Computed values

AlRu3Ti2 (P4/mmm) was studied in r²SCAN+SOC, where its average volume per atom equals 14.0 Å³/atom.
scandium monosulfide (P-6m2) was studied in DFT (LDA), where its average volume per atom equals 16.9 Å³/atom. In experiments on ScS (Fm-3m), the volume is 17.23 Å³/atom (diffraction).
Within DFT-PBEsol, ordered AlP0.25As0.75 (R3m) is found to have an average volume per atom of 22.3 Å³/atom.
Al4Ru5Ti (P4/mmm) was studied in PET-MAD-S 1.6 (machine-learned potential), where its average volume per atom equals 13.5 Å³/atom.
Within PET-OMat-S+D3(BJ) (machine-learned potential), FeCaOS (P2_1) is found to have an average volume per atom of 18.0 Å³/atom. In experiments on FeCaOS (P63mc), the volume is 17.29 Å³/atom (293 K, diffraction).
Within DFT (LDA), Ga2Al3As5 (Cm) is found to have an average volume per atom of 22.3 Å³/atom.
Within DFT-PBEsol, ZnCdOS (P4/nmm) is found to have an average volume per atom of 16.3 Å³/atom.
Within DFT (LDA), BiAg2AsO6 (C2) (+2.4% uniaxial strain along [100]) is found to have an average volume per atom of 13.2 Å³/atom.
Within DFT-PBEsol, theta-aluminum oxide (-1.5% uniaxial strain along [010]) is found to have an average volume per atom of 9.3 Å³/atom. In experiments on unstrained Al2O3 (C2/m), the volume is 9.37 Å³/atom (diffraction).
Within TM, RhZrTa4 (P4/mmm) is found to have an average volume per atom of 17.8 Å³/atom.
Within HISS+SOC, InSrRb2 (P4/mmm) is found to have an average volume per atom of 58.4 Å³/atom.
In4NSbPAs (Cm) (+0.75% uniaxial strain along [010]) was studied in HISS+SOC, where its average volume per atom equals 24.8 Å³/atom.